- alpha-NiS: revTPSS lattice parameter along the a axis 3.443 Å, unit-cell parameter c 5.220 Å [observed: a = 3.42, c = 5.3 Å (β, B8)]
- Ba(IO₃)₂·H₂O (C2/c): rev-vdW-DF2 lattice parameter along the a axis 13.188 Å, lattice constant b 7.947 Å, unit-cell parameter c 9.050 Å, crystallographic angle β 131.57 degrees [observed: b = 7.981 Å (single crystal, 295 K, single-crystal X-ray diffraction, on the paper's own axes)]
- CdGeP₂ chalcopyrite: optB88-vdW lattice parameter along the a axis 5.800 Å, unit-cell parameter c 10.950 Å [observed: a = 5.742, c = 10.772 Å (chalcopyrite)]
- Ba3Er2P4S16 (Pbcn): vdW-DF-cx lattice parameter along the a axis 18.900 Å, lattice constant b 10.157 Å, unit-cell parameter c 12.491 Å [observed: a = 19.078, b = 10.241, c = 12.568 Å (293 K, diffraction, on the paper's own axes)]
- Al₃H₆KO₁₄S₂ (R3̄m): PBE+D3 lattice parameter along the a axis 7.019 Å, unit-cell parameter c 17.198 Å [observed: a = 6.97, c = 17.39 Å (alunite)]
- orthopyroxene GeMnO₃: PBE0 lattice parameter along the a axis 5.489 Å, lattice constant b 19.312 Å, unit-cell parameter c 9.323 Å [observed: a = 5.437, b = 19.245, c = 9.228 Å (diffraction, on the paper's own axes)]
- rock-salt AgCl: DFT (PBEsol) lattice parameter along the a axis 5.450 Å [observed: a = 5.55 Å]
- Heusler LiPd2Ge (Fm-3m): BLYP lattice parameter along the a axis 6.208 Å [observed: a = 6.008 Å (Heusler L21, 300 K, powder XRD)]